DFT results

* monoclinic HfNb5C3N3 (Cm, no. 8): DFT-r2SCAN ρ 8.899 g/cm³, mean nearest-neighbor separation 2.186 Å, lattice parameter along the a axis 13.83 Å, unit cell dimension b 3.153 Å, cell parameter along the c axis 6.343 Å, lattice angle β of the conventional cell 103.3 °
* cubic BaZrO3, relaxed from orthorhombic Amm2: DFT-PBEsol ΔE (vs. Pm-3m phase) 0.00 meV/atom
* Ag (Fm-3m): AM05 elastic modulus C44 54.07 GPa, isotropic Poisson ratio (VRH) 0.361, isotropic aggregate V_P 3.876 km s⁻¹, polycrystalline shear wave velocity 1.808 km s⁻¹, θ_D from elastic constants 237.4 K [experiment: C44 46.5 GPa (single crystal, 300 K), Poisson's ratio 0.37 (polycrystal, 295 K), longitudinal speed of sound 3.6 km/s (approximate), transverse speed of sound 1.61 km/s (isotropic), Debye temperature 225 K (bulk)]
* Rb3Cl2I (P-6m2), on the lattice of K3Cl2I: DFT (LDA) frequency of the lowest Γ-point optical mode (negative values denote imaginary frequencies) 61.64 cm^-1
* trigonal K3As5O9 (P31m, no. 157): DFT-PBE computed smallest valence-to-conduction band gap at the same k-point 3.063 eV
* Li2Fe3TeO8 (P63mc): DFT-PBE spin polarisation near the Fermi level -34.91 %, largest atomic spin magnetic moment 3.745 μ_B
* VS2, isolated sheet: DFT-PBE largest atomic spin magnetic moment 0.933 μ_B
* hexagonal Fe3N (P6_322, no. 182): WC magnetization M 1.38 μB per atom [experiment: net moment 1.5 μB/atom]
* monoclinic Cu6SeS5 (Cm, no. 8), -0.8% isotropic strain within the (010) plane: DFT-r2SCAN lattice parameter along the a axis 6.573 Å, unit cell dimension b 3.800 Å, cell parameter along the c axis 16.34 Å, ρ 5.049 g/cm³, mean nearest-neighbor separation 2.211 Å, d_min(Se–first shell) 2.238 Å
* monoclinic GaAl2PAs2 (Cm, no. 8), -0.75% isotropic strain within the (001) plane: DFT-PBEsol effective mass of electrons 0.33 m_0
* monoclinic CoAu2Ag (C2/m, no. 12), uniaxial strain ∥ [100]: +1.6%, transverse dimensions constant: EAM (force field) energy relative to the unstrained structure 2.817 meV/atom, σ_uniaxial (tensile > 0) 3.557 GPa
* tetragonal Mn5CdS (P4/mmm, no. 123): DFT-PBEsol enthalpy of formation 0.12 eV per atom